First-principles data

Compound; Space group; Case; measured; Theory; Remark; Result
InPd7; I4/mmm; +3% uniaxial strain along [100]; -; r²SCAN; -; "lattice constant c 15.74 Å; density 11.53 g/cm³; mean distance to the nearest neighbour 2.755 Å; shortest distance from Pd to its first shell of neighbours 2.744 Å; longest distance from Pd to its first shell of neighbours 2.840 Å; mean transverse strain -1.261 %"
ordered Cs0.25K0.75HS; R3m; -; -; r²SCAN; doubtful: two programs disagree under PBEsol; lattice constant c 10.04 Å
Hf4CN3; P-3m1; -; -; r²SCAN; doubtful: two programs disagree under PBEsol; lattice constant c 10.92 Å
ScAlN2; Pmc21; -; -; GGA-PBEsol; doubtful; lattice constant c 4.458 Å
Al5PAs4; R3m; -; -; r²SCAN; doubtful: two programs disagree under PBEsol; lattice constant c 48.82 Å
BSeF; P3m1; -; -; r²SCAN+D3(BJ); doubtful: two programs disagree under rev-vdW-DF2; lattice constant c 5.082 Å
Ga4BAs5; I-4m2; -2% uniaxial strain along [100]; -; HSE; -; "lattice constant c 28.13 Å; density 5.345 g/cm³; mean distance to the nearest neighbour 2.353 Å; shortest distance from B to its first shell of neighbours 2.202 Å; longest distance from B to its first shell of neighbours 2.233 Å; mean transverse strain 0.405 %"
CuBaO4; P-1; -; -; HSE; doubtful: two programs disagree under PBEsol; lattice constant c 6.085 Å
BiIn4Sb2Se; I-42m; -1% biaxial strain in the (100) plane; -; r²SCAN; -; "lattice constant c 13.03 Å; density 5.772 g/cm³; mean distance to the nearest neighbour 2.813 Å; shortest distance from Se to its first shell of neighbours 2.776 Å; longest distance from Se to its first shell of neighbours 2.776 Å; strain normal to the (100) plane 1.258 %"
SiC (silicon carbide); P42/mnm; -3% uniaxial strain along [100]; unstrained SiC (phase not stated, 6-layer polytype): density 3.22 g/cm³ (ceramic, hot-pressed armor grade SiC-N, mixed 6H, 15R, 3C polytypes); r²SCAN; -; "lattice constant c 3.085 Å; density 3.155 g/cm³; mean distance to the nearest neighbour 1.852 Å; shortest distance from C to its first shell of neighbours 1.852 Å; longest distance from C to its first shell of neighbours 1.900 Å; mean transverse strain 0.598 %"
Rb2P2SO5; Imm2; -; -; GGA-PBEsol; doubtful; lattice constant c 7.802 Å
2H-barium nickelate; -; -1.5% biaxial strain in the (10-10) plane; unstrained BaNiO3 (two-layer hexagonal, P63/mmc): c = 4.83 Å; r²SCAN; -; "lattice constant c 4.707 Å; density 6.265 g/cm³; mean distance to the nearest neighbour 2.046 Å; shortest distance from Ba to its first shell of neighbours 2.790 Å; longest distance from Ba to its first shell of neighbours 2.993 Å; strain normal to the (10-10) plane 0.933 %"
LiLa2CuO2S2; P-4m2; -1.6% biaxial strain in the (100) plane; -; r²SCAN; -; "lattice constant c 8.424 Å; density 5.519 g/cm³; mean distance to the nearest neighbour 2.357 Å; shortest distance from O to its first shell of neighbours 2.339 Å; longest distance from O to its first shell of neighbours 2.369 Å; strain normal to the (100) plane 0.903 %"
Au2InGaTe4; P1; -; -; r²SCAN+D3(BJ); doubtful: two programs disagree under rVV10; lattice constant c 8.400 Å
scheelite-type lutetium orthovanadate; I41/a; +0.5% biaxial strain in the (110) plane; LuVO4 (zircon-type, I41/amd): density 6.266 g/cm³ (single crystal, 296 K, X-ray density, single-crystal X-ray diffraction); r²SCAN; -; "lattice constant c 11.05 Å; density 7.055 g/cm³; mean distance to the nearest neighbour 1.819 Å; shortest distance from V to its first shell of neighbours 1.722 Å; longest distance from V to its first shell of neighbours 1.727 Å; strain normal to the (110) plane -0.457 %"
infinite-layer CuCaO2; -; -1% uniaxial strain along [100]; unstrained CuCaO2 (tetragonal, P4/mmm): a = 3.85, c = 3.16 Å; r²SCAN; -; "lattice constant c 3.167 Å; density 4.864 g/cm³; mean distance to the nearest neighbour 2.048 Å; shortest distance from Ca to its first shell of neighbours 2.471 Å; longest distance from Ca to its first shell of neighbours 2.493 Å; mean transverse strain 0.294 %"
InRh2Fe; P4/mmm; -4.5% uniaxial strain along [100]; -; r²SCAN; -; "lattice constant c 6.270 Å; density 10.58 g/cm³; mean distance to the nearest neighbour 2.641 Å; shortest distance from In to its first shell of neighbours 2.766 Å; longest distance from In to its first shell of neighbours 3.197 Å; mean transverse strain 1.768 %"
ZnTiF6 (zinc hexafluorotitanate); R-3; -; -; r²SCAN; -; "lattice constant c 13.52 Å; density 3.653 g/cm³; mean distance to the nearest neighbour 1.890 Å"
Ga3Ru2; I4/mmm; -0.75% uniaxial strain along [100]; -; r²SCAN; -; "lattice constant c 14.28 Å; density 9.942 g/cm³; mean distance to the nearest neighbour 2.572 Å; shortest distance from Ru to its first shell of neighbours 2.551 Å; longest distance from Ru to its first shell of neighbours 3.118 Å; mean transverse strain 0.233 %"
cooperite (platinum(II) sulfide); -; -1.5% uniaxial strain along [100]; "unstrained PtS (P42/mmc): a = 3.47, c = 6.11 Å (X-ray powder diffraction); unstrained PtS (cooperite, P42/mmc): density 10.254 g/cm³ (X-ray)"; HSE; -; "lattice constant c 6.093 Å; density 10.21 g/cm³; mean distance to the nearest neighbour 2.311 Å; shortest distance from Pt to its first shell of neighbours 2.309 Å; longest distance from Pt to its first shell of neighbours 2.317 Å; mean transverse strain 0.317 %"
ordered Cd0.6Hg0.4Se; R3m; +0.5% biaxial strain in the (10-10) plane; -; r²SCAN; -; "lattice constant c 53.46 Å; density 6.432 g/cm³; mean distance to the nearest neighbour 2.664 Å; shortest distance from Hg to its first shell of neighbours 2.677 Å; longest distance from Hg to its first shell of neighbours 2.681 Å; strain normal to the (10-10) plane -0.562 %"
AgK2RbO2; I4/mmm; -; -; r²SCAN; doubtful: two programs disagree under PBEsol; "lattice constant c 9.529 Å; mean distance from the Rb site to its 2 nearest neighbours 2.763 Å"
Ga2Al2BAs5; R3m; +1.5% biaxial strain in the (10-10) plane; -; r²SCAN; -; "lattice constant c 48.68 Å; density 4.470 g/cm³; mean distance to the nearest neighbour 2.342 Å; shortest distance from As to its first shell of neighbours 2.080 Å; longest distance from As to its first shell of neighbours 2.500 Å; strain normal to the (10-10) plane -0.875 %"
Zr2Ir3Cd2; R-3m; -1.2% uniaxial strain along [1-100]; -; r²SCAN; -; "lattice constant c 21.80 Å; density 12.41 g/cm³; mean distance to the nearest neighbour 2.731 Å; shortest distance from Ir to its first shell of neighbours 2.677 Å; longest distance from Ir to its first shell of neighbours 3.102 Å; mean transverse strain 0.423 %"